First-principles data

## PbCd₂Te₃ (lead cadmium telluride) (space group Cc)
r2SCAN meta-GGA results
average volume per atom: 38.4 Å³/atom

## Fr₂Mn₂BrCl₅ (space group Amm2), ε_[100] = +1.6%, uniaxial
r2SCAN meta-GGA results
remark: not the ground state
average volume per atom: 31.1 Å³/atom

## V-Mo compound V₆Mo (space group R3̄), (0001)-plane biaxial strain: -3%
r2SCAN meta-GGA results
average volume per atom: 13.4 Å³/atom

## ordered Ge₀.₂₅Si₀.₇₅ (space group P2/m)
DFT (PBEsol) results
average volume per atom: 20.6 Å³/atom

## TiCoAgCu (space group P4mm), at 4 GPa
r2SCAN meta-GGA results
average volume per atom: 13.4 Å³/atom

## YNi₂Si₂ (yttrium nickel silicide) (space group I4/mmm)
HSE06 hybrid DFT results
average volume per atom: 14.8 Å³/atom
expt.: volume = 14.97 Å³/atom (diffraction)

## Ti-Pd compound TiPd₂ (space group I4/mmm), ε_[100] = +3%, uniaxial
PET-OMAD-S (machine-learned potential) results
average volume per atom: 14.9 Å³/atom

## pyrite-type ruthenia
vdW-DF results
average volume per atom: 10.0 Å³/atom
expt.: RuO2 (P42/mnm): volume = 10.45 Å³/atom (diffraction)

## Ca-La-Zn compound CaLa₇Zn₂ (space group Amm2)
DFT (PBEsol) results
average volume per atom: 31.1 Å³/atom

## In₃Al₂P₃Sb₂ (space group R3m)
HISS results
average volume per atom: 26.6 Å³/atom

## AgGeSb (space group F4̄3m)
DFT-LDA results
average volume per atom: 22.3 Å³/atom

## Mg₂SnGeSe₆ (space group R3)
vdW-DF-cx results
average volume per atom: 24.3 Å³/atom

## YAl (space group Pm-3m)
HSE06 hybrid DFT results
average volume per atom: 23.3 Å³/atom

## Sc-Ti-V-Co compound Sc₄TiVCo₆ (space group C2/m)
r2SCAN meta-GGA results
remark: doubtful
average volume per atom: 14.5 Å³/atom

## PtNiO₄ (platinum nickel oxide) (space group C2/m)
rVV10 results
average volume per atom: 11.0 Å³/atom

## NiCuSb2 (space group P-3m1), -1% biaxial strain in the (11-20) plane
CHGNet 0.3.0 (machine-learned potential) results
average volume per atom: 18.4 Å³/atom
expt.: unstrained NiCuSb2 (P-3m1): volume = 18.26 Å³/atom (diffraction)

## PrCoSi (space group P4/nmm)
DFT (PBEsol) results
average volume per atom: 17.5 Å³/atom

## Ti₂VSi₃ (titanium vanadium silicide) (space group Amm2), under 8 GPa pressure
DFT (PBEsol) results
average volume per atom: 13.0 Å³/atom

## Ti-Pd-Ir-Au compound TiPdIrAu (space group I4̄m2)
SevenNet-0 (machine-learned potential) results
average volume per atom: 15.6 Å³/atom

## ordered PbS₀.₅Se₀.₅ (space group I4̄2d)
HSE06 hybrid DFT results
average volume per atom: 38.1 Å³/atom

## Zr₂Se (zirconium selenide) (space group P6₃/mmc), (112̄0)-plane biaxial strain: +1%
DFT (PBEsol) results
average volume per atom: 21.4 Å³/atom
expt.: unstrained Zr2Se (Pnnm): volume = 19.98 Å³/atom (diffraction)

## TlIn₃H₄Se₄ (space group P1)
r2SCAN+D3(BJ) results
average volume per atom: 24.9 Å³/atom

## LaFBr₂ (space group P6₃/mmc), ε_[112̄0] = -0.75%, uniaxial
r2SCAN+rVV10 results
average volume per atom: 26.6 Å³/atom

## MgPbSeS (space group P1)
HISS results
average volume per atom: 26.4 Å³/atom

## MgHfSe₃ (magnesium hafnium selenide) (space group R3̄)
r2SCAN meta-GGA results
average volume per atom: 24.0 Å³/atom

## cubic double perovskite strontium aluminum tantalate, under 5 GPa pressure
PET-OMAD-S (machine-learned potential) results
average volume per atom: 11.4 Å³/atom

## AgPd2Pt5 (space group Amm2)
PET-OMAD-S (machine-learned potential) results
average volume per atom: 15.1 Å³/atom

## ordered BaS₀.₅Te₀.₅ (space group R3m)
PET-MAD-S 1.6 (machine-learned potential) results
average volume per atom: 37.9 Å³/atom

## Sc2S3 (space group C2/m), -0.75% uniaxial strain along [010]
PET-OMat-S (machine-learned potential) results
average volume per atom: 21.5 Å³/atom

## Sc2SeO (space group R-3m)
AM05 results
average volume per atom: 15.0 Å³/atom

## famatinite In₀.₂₅Ga₀.₇₅As
PET-OMat-S (machine-learned potential) results
average volume per atom: 25.2 Å³/atom

## Hf-Ag-Cu compound Hf₄AgCu (space group P4/mmm)
r2SCAN-L results
average volume per atom: 19.6 Å³/atom